| Crystal | Space group | Case | Theory | Remark | Result | observed |
|---|---|---|---|---|---|---|
| LiGd$_{4}$CuO$_{8}$ | Cmmm | - | r2SCAN | - | cutoff MFP giving half of the total lattice thermal conductivity at 300 K by the BTE with the r2SCAN meta-GGA 5.3 nm; r2SCAN BTE 4ph share of heat-carrying phonon scattering at T = 300 K 12.7 % | - |
| MgHg$_{2}$Se$_{2}$S | Cmc2$_{1}$ | - | Boltzmann equation in the hybrid HSE06 | - | wave-like tunneling fraction of κ$_{L}$ at 300 K from the Boltzmann transport equation with HSE06 10.00 %; lattice thermal conductivity anisotropy ratio κ$_{max}$/κ$_{min}$ at 300 K (BTE, HSE06) 1.22; phonon thermal conductivity κ$_{ph}$ in the direction where it is lowest, from the Boltzmann equation with HSE06 at 300 K 0.92 W/m·K; average phonon broadening relative to mode frequency at 300 K from the BTE with the HSE06 hybrid functional 4.90 %; directionally averaged HSE06 κ$_{L}$ at 300 K 1 W/m·K | - |
| Ag$_{2}$BeGeO$_{4}$ | I-4 | - | r2SCAN | - | density ρ 6.35 g/cm3; ΔE vs. competing phases 20 meV atom⁻¹; cohesive energy 4.55 eV/atom | - |
| Ag$_{2}$HgSiTe$_{4}$ | I-4 | - | r2SCAN+rVV10 with independent particles and HSE06's gap | - | spread of the absorption onset energy E$_{onset}$ between polarisations 0.01 eV; IPA optical dielectric constant 9.93; maximum theoretical power conversion efficiency (PCE) of a solar absorber layer 500 nm thick 31.5 %; absorption coefficient at 589 nm 13.90 per μm | - |
| CsAgO | I4/mmm | - | r2SCAN | - | atomic volume 27 Å3/atom | volume = 26.96 Å³/atom (diffraction) |
| CaGe$_{4}$O$_{9}$ | C2 | - | r2SCAN | - | bulk modulus B 127 GPa | - |
| Ba$_{3}$Mn$_{2}$RuO$_{9}$ | C2/m | - | r2SCAN+U | - | density ρ 6.26 g/cm3; ΔE vs. competing phases 19 meV atom⁻¹ | - |
| GdCu$_{2}$O$_{4}$ | C2/c | - | r2SCAN+U | - | atomic volume 11 Å3/atom | - |
| LiRu$_{2}$Si | Fm-3m | - | r2SCAN | - | r2SCAN pairing gap variation over the Fermi surface, with spin-orbit correction if any 46 %; intrinsic London penetration depth from r²SCAN, with any correction for spin-orbit coupling 30 nm; coherence length ξ of the defect-free superconductor from r2SCAN, with any correction for spin-orbit interaction 80 nm; λ⟨ω²⟩ (r2SCAN, with any SOC correction) 299 meV²; ω$_{ln}$ 15.5 meV | - |
| chalcopyrite cadmium silicon diarsenide | - | - | r2SCAN | - | G 35 GPa; modulus of elasticity in tension 89 GPa | - |
| zirconium thallium carbide MAX phase | - | (10-10) surface plane | r2SCAN | - | work function Φ 3.7 eV | - |
| Y$_{2}$NiZnSi$_{2}$ | Pmm2 | - | r2SCAN | - | density ρ 5.23 g/cm3; ΔE vs. competing phases 7 meV atom⁻¹; cohesive energy 4.73 eV/atom; DOS at the Fermi level 0.52 per eV per atom | - |
| Fe$_{8}$Co$_{2}$Ga | C2/m | - | r2SCAN | - | bulk modulus B 175 GPa | - |
| germanium oxide | I-43m | - | r2SCAN | - | atomic volume 20 Å3/atom | GeO2 (P42/mnm): volume = 9.22 Å³/atom (diffraction) |
| YPt$_{2}$Sn | P6$_{3}$/mmc | wavelength: 555, thickness: 200 | PBEsol | - | colour coordinate b* 3; chroma C* 9; flat-surface solar absorptance 44 %; T$_{vis}$ (daylight, 200 nm thick film) 0.00 %; hyperbolic bandwidth 0.00 eV; 555 nm reflectivity contrast between light polarizations 2 points | - |
| dirubidium pentafluoroaluminate | P4/mmm | (111) surface plane | r2SCAN | - | specific surface energy 0.3 J m-2 | - |
| InNbS$_{2}$ | P-6m2 | - | PBEsol | - | line resistivity at 8 nm linewidth and 300 K (square cross-section) 70.8 μΩ cm | - |
| YZnGe | P6$_{3}$/mmc | (10-13) surface plane | r2SCAN+rVV10 | - | specific surface energy 1.5 J m-2 | - |
| WMo$_{2}$NiB$_{3}$ | Cmcm | - | r2SCAN | - | net spin moment 0.0 Bohr magnetons per atom | - |
| Ba$_{8}$Fe$_{8}$O$_{21}$ | P1 | - | r2SCAN+U | - | G 51 GPa; modulus of elasticity in tension 131 GPa | - |
| Cu$_{2}$HgSiTe$_{3}$Se | Cm | (110) surface plane | r2SCAN | - | specific surface energy 0.3 J m-2 | - |
| gamma-MoC | P-6m2 | - | r2SCAN+rVV10, from the optical spectrum | - | free-carrier plasma frequency ω$_{p}$ 4.19 eV | - |
| NiRhB | C2/m | - | r2SCAN | - | atomic volume 10 Å3/atom | - |
| Na2Pd4Ga3 | Cmce | - | r2SCAN | - | electrical resistivity at 300 K 27 μΩ cm | - |
| In$_{2}$CTe | I-42d | - | r2SCAN | - | formation energy 0.2 eV/atom | - |
| Pr$_{2}$SeS$_{2}$ | Pnma | (100) surface plane | r2SCAN | - | specific surface energy 0.5 J m-2 | - |
| Ni$_{7}$PtSi$_{8}$ | P-1 | (1-11) surface plane, spin polarization neglected | r2SCAN | - | specific surface energy 1.7 J m-2 | - |
| Ho$_{2}$FeAl$_{3}$ | R-3m | (01-15) surface plane | r2SCAN+rVV10 | - | specific surface energy 1.8 J m-2 | - |
| lanthanum diphosphide | Cc | - | r2SCANh | - | net spin moment 0.0 Bohr magnetons per atom | - |
| Rb2PO3 | C2/m | - | the Bethe-Salpeter equation for an X-ray absorption spectrum (on r2SCAN's bands) | at one of O's 2 sites | BSE absorption cross-section at the first O K-edge peak 2.84 Mb | - |
| SrMgPt | Pnma | (112) surface plane | r2SCAN | - | specific surface energy 0.8 J m-2 | - |
| Ge$_{2}$TeS | P2$_{1}$/m | (001) surface plane | r2SCAN+rVV10 | - | specific surface energy 0.2 J m-2 | - |